Task: estimate the r²SCAN+rVV10 result for Sn2TeS2Se in Cm (remark: doubtful: so small a gap may close between the k-points).
Answer: calculated VBM–CBM gap 0.07 eV

Q: What does DFT (r2SCAN) give for CaCd3 in Pm-3m?
A: The calculated VBM–CBM gap is 0.00 eV.

Q: What does DFT (PBE) give for the (001) TiAu₂ surface in I4/mmm (16.9 Å thin film)?
A: The calculated VBM–CBM gap is 0.00 eV.

Q: What does DFT (PBE) give for a (112̄0)-cut slab of TaN (approximately 7 Å thick, with V on the outermost Ta sites)?
A: The calculated VBM–CBM gap is 0.00 eV.

Task: estimate the DFT (PBEsol) result for Au2GaSn2Sb in P-4m2.
Answer: calculated VBM–CBM gap 0.00 eV

Task: estimate the PW91 result for the (001) surface of tetragonal WSi2 in I4/mmm (3.9 Å film).
Answer: calculated VBM–CBM gap 0.00 eV
In the lab, WSi2 (hexagonal, P6222) shows a band gap of 0.4 eV (film, from temperature dependence of resistivity, resistivity versus temperature).

Q: What does HSE06@PBE give for 3C-SiC?
A: The calculated VBM–CBM gap is 2.28 eV.
When SiC (F-43m) is measured, the band gap is 2.3 eV.

Q: What does DFT (PBE) give for ordered Hf₀.₅Zr₀.₅Mo₂ in F4̄3m?
A: The calculated VBM–CBM gap is 0.00 eV.

Q: What does r²SCAN+rVV10 give for a 2D sheet of BiSbTe₃ in R3m (thickness 1 layer)?
A: The calculated VBM–CBM gap is 1.00 eV.

Q: What does DFT (r2SCAN) give for the (001) surface of baddeleyite-type TiO2 in P21/c (10.0 Å film)?
A: The calculated VBM–CBM gap is 3.20 eV.
Experimentally, bulk TiO2 (phase not stated) has a band gap of 3.0 eV (bulk).

Task: estimate the HSE06@PBE result for InGaSeTe in C2.
Answer: calculated VBM–CBM gap 0.87 eV

Q: What does RPBE give for RuO2 in P42/mnm?
A: The calculated VBM–CBM gap is 0.00 eV.
In experiments on RuO2 (P42/mnm), the band gap is 0 eV (rutile, metallic, no gap).

Q: What does r²SCAN+D3(BJ) give for SbGaSe₂Te in R3m?
A: The calculated VBM–CBM gap is 0.00 eV.

Q: What does HSE06@PBE give for the (001) LiAgF₄ surface in P2₁/c (4.0 Å thin film)?
A: The calculated VBM–CBM gap is 3.75 eV.

Q: What does DFT (PBE) give for the (112̄0) ordered ZnS₀.₆Se₀.₄ surface in R3m (3.9 Å thin film)?
A: The calculated VBM–CBM gap is 2.78 eV.

Q: What does DFT (r2SCAN) give for ZnCuSi₂O₆ in Cm?
A: The calculated VBM–CBM gap is 0.00 eV.

Q: What does HSE06@PBE give for the (010) Y₂GaAlN₄ surface in Cm (7.0 Å thin film)?
A: The calculated VBM–CBM gap is 2.57 eV.

Task: estimate the HSE06@PBE result for a 2D sheet of Cd₃HgCl₅Br₃ in Cm (2-layer slab).
Answer: calculated VBM–CBM gap 3.71 eV

Q: What does DFT (PBEsol) give for the (100) surface of BPS4 in I-4 (7.9 Å film)?
A: The calculated VBM–CBM gap is 2.08 eV.
In the lab, bulk BPS4 (alloy, Ibam) shows a band gap of 3.3 eV (UV-vis-NIR spectroscopy).

Task: estimate the RPBE result for MnP-type PdSi in Pnma.
Answer: calculated VBM–CBM gap 0.00 eV
In the lab, PdSi (Pnma) shows a band gap of 0 eV (B31, a metal, no gap).

Q: What does DFT (PBE) give for the (110) surface of SrB6 in Pm-3m (11.9 Å film) (remark: doubtful: the cell isn't fully relaxed)?
A: The calculated VBM–CBM gap is 0.00 eV.
In the lab, bulk SrB6 (cubic hexaboride (CaB6 type), Pm-3m) shows a band gap of 1.0 eV (20 K, ARPES).

Q: What does HSE06@PBE give for Bi₂OS₂ in P4/nmm?
A: The calculated VBM–CBM gap is 1.17 eV.
When it is measured, the band gap is 0.99 eV (tetragonal layered, CeOBiS2 type, powder, diffuse reflectance).

Q: What does DFT (PBE) give for the (112̄0) Li₂Pt surface in P6/mmm (12.5 Å thin film)?
A: The calculated VBM–CBM gap is 0.00 eV.

Q: What does HSE06@PBE give for the (11-20) surface of Y2OTe2 in P-6m2 (6.0 Å film)?
A: The calculated VBM–CBM gap is 1.65 eV.

Task: estimate the hybrid DFT (HSE06) result for the (101̄0) wurtzite CdTe surface in P6₃mc (8.1 Å thin film).
Answer: calculated VBM–CBM gap 2.13 eV
In the lab, CdTe (P63mc) shows a band gap of 1.47 eV (film, UV-Vis absorption).

Task: estimate the HSE06@PBE result for InAl2N3 in Cm.
Answer: calculated VBM–CBM gap 2.82 eV

Q: What does hybrid DFT (HSE06) give for ordered Ga₀.₂Al₀.₈P in R3m?
A: The calculated VBM–CBM gap is 2.27 eV.

Task: estimate the HSEsol result for the (112̄0) GeS surface in R3m (7.5 Å thin film) (remark: doubtful: the cells may differ in a second way, such as a distortion that only some of them made, so their differences needn't come from the stated change).
Answer: calculated VBM–CBM gap 1.35 eV
When bulk GeS (Pnma) is measured, the band gap is 1.59 eV (single crystal, room-temperature absorption).

Q: What does rSCAN give for HfVSe₄ in C2/m?
A: The calculated VBM–CBM gap is 0.00 eV.

Q: What does DFT (PBEsol) give for the (112̄0) ordered Sc₀.₅Al₀.₅N surface in P3m1 (10.0 Å thin film)?
A: The calculated VBM–CBM gap is 2.23 eV.

Task: estimate the SCAN result for a 2D sheet of Sn₂PbGeSe₄.
Answer: calculated VBM–CBM gap 1.31 eV

Task: estimate the HSE06@PBE result for a 2D sheet of Sb₄SSe₂Te₃ in Cm (2-layer slab).
Answer: calculated VBM–CBM gap 0.58 eV